fluorite-type Al2Cu (Fm-3m), +1.5% biaxial strain in the (001) plane | PBE | lowest optical phonon at the zone centre (negative if imaginary) 243.5 cm⁻¹
SrFeSiO2 (P4/mmm) | PET-OMat-S (machine-learned potential) (remark: without LO-TO splitting) | highest zone-center phonon 419 cm⁻¹
Sn2GeGa (Cm, No. 8) | PET-MAD-S 1.6 (machine-learned potential) | volume 23.0 Å³ per atom
tetragonal ZrOS (P4/nmm, No. 129), +1% uniaxial strain along [110] | MACE-MPA-0 (machine-learned potential) | volume 14.0 Å³ per atom; vs experiment: unstrained ZrOS (P213): volume 15.40 Å³/atom (diffraction)
Bh CoPt | EAM (force field) | elastic constant C44 58.24 GPa
GaAl5P2Sb4 (Cm, No. 8), +3% uniaxial strain along [010] | PBEsol | electron effective mass 0.28 electron masses
HfSi2N4 (Cc) | PBE | lattice constant a 6.270 Å | lattice constant b 9.691 Å | lattice constant c 5.725 Å | density 6.321 g/cm³ | mean distance to the nearest neighbour 1.769 Å | β of the conventional cell 118.6 °
Zr2SnC MAX phase (P63/mmc) | r2SCAN | density 7.187 g/cm³ | mean distance to the nearest neighbour 2.512 Å | lattice constant a 3.379 Å | lattice constant c 14.63 Å | mean distance from the Sn site to its 12 nearest neighbours 3.241 Å; vs experiment: density 7.16 g/cm³ (211 MAX phase, theoretical density from lattice parameters), a = 3.358, c = 14.57 Å (211 MAX phase)
Co2Al13Pb (Amm2, No. 38) | PET-OMat-S (machine-learned potential) | lowest optical phonon at the zone centre (negative if imaginary) -48.42 cm⁻¹
ScInN2 (R-3m) | PBEsol | static dielectric constant 42.6
HInO2 (Pmn2_1, No. 31) | r2SCAN | calculated smallest direct gap 2.544 eV; vs experiment: optical gap 3.7 eV (at an unstated temperature, by diffuse reflectance, on a powder)
L12 Ni3Si, +3.6% biaxial strain in the (111) plane, other dimensions held | PET-OMat-S (machine-learned potential) | lowest optical phonon at the zone centre (negative if imaginary) 146.2 cm⁻¹
YCrO3 (Pnma) | r2SCAN (remark: not the ground state) | volume 11.0 Å³ per atom
TaW3Mo2N6 (P3m1, No. 156), +1.6% biaxial strain in the (0001) plane | PBEsol | volume 10.4 Å³ per atom
Ba4PdO6 (R-3c, No. 167), +1.6% biaxial strain in the (10-10) plane | r2SCAN (remark: doubtful) | electron effective mass 2.29 electron masses
W3SnSSe7 (P3m1, No. 156), -2.4% biaxial strain in the (0001) plane | PBE | calculated band gap 0.00 eV
CsCl-type RuAl, +1.2% uniaxial strain along [001] | SevenNet-l3i5 (machine-learned potential) | energy relative to the unstrained cell 1.394 meV/atom | uniaxial stress, positive in tension 2.711 GPa
SnCdSe2 (P4/mmm, No. 123), +1.2% uniaxial strain along [001] | r2SCAN | calculated band gap 0.00 eV
Na2NiTiO4 (P2/m, No. 10) | PBEsol+U | largest spin moment on one atom 1.740 μB
rutile TiO2 (P42/mnm) | revTPSS | calculated smallest direct gap 1.901 eV; vs experiment: smallest direct gap 3.2 eV (rutile)
ordered Sn0.5Ge0.5C7 (P-4m2, No. 115), +0.5% biaxial strain in the (001) plane | HSE06 | calculated band gap 2.79 eV
monoclinic GaAlO3 (C2/m) | MACE-MPA-0+D3(BJ) (machine-learned potential) | volume 10.0 Å³ per atom
CsCl-type RbI (Pm-3m), -1% biaxial strain in the (001) plane | RPBE | volume 49.8 Å³ per atom; vs experiment: unstrained RbI (Fm-3m): volume 49.47 Å³/atom (diffraction)
In6P2As3Sb (P3m1) | PET-OMAD-S (machine-learned potential) (remark: without LO-TO splitting) | highest zone-center phonon 194 cm⁻¹
NbMoS3Se (P3m1, No. 156) | PBE+D3(BJ) | volume 18.6 Å³ per atom
TaW2N3 (R32, No. 155) | rSCAN | density of states within about 0.2 eV of the Fermi level 0.445 states/eV per atom
HfSeTe (P-6m2, No. 187) | PBE+D3(BJ) | density of states within about 0.2 eV of the Fermi level 0.352 states/eV per atom
rutile SnO2 (P4_2/mnm, No. 136), -2% biaxial strain in the (110) plane | LDA | lowest optical phonon at the zone centre (negative if imaginary) 19.46 cm⁻¹
β-Mn2V2O7 (C2/m, No. 12), +1% biaxial strain in the (100) plane | B3LYP | calculated band gap 1.75 eV; vs experiment: unstrained Mn2V2O7 (beta, monoclinic thortveitite-like, C2/m): band gap 1.75 eV (powder, UV-vis diffuse reflectance)
Co3Pd (R-3m, No. 166) | EAM (force field) | shear modulus (Hill average) 59.47 GPa | Young's modulus (Hill average) 160.4 GPa | elastic constant C11 275.8 GPa | elastic constant C12 135.2 GPa | elastic constant C13 117.9 GPa | elastic constant C33 298.0 GPa
ordered Hf1.5Zr1.5CN (Pm, No. 6), +1.6% biaxial strain in the (010) plane, other dimensions held | LDA | density of states within about 0.2 eV of the Fermi level 0.616 states/eV per atom | energy relative to the unstrained cell 10.19 meV/atom | mean in-plane stress, positive in tension 7.018 GPa
KPdIn (F-43m, No. 216), at 1.5 GPa | PBE | lattice constant a 6.924 Å | density 5.209 g/cm³ | mean distance to the nearest neighbour 2.998 Å | shortest distance from In to its first shell of neighbours 2.998 Å | longest distance from In to its first shell of neighbours 2.998 Å | change in volume -4.514 %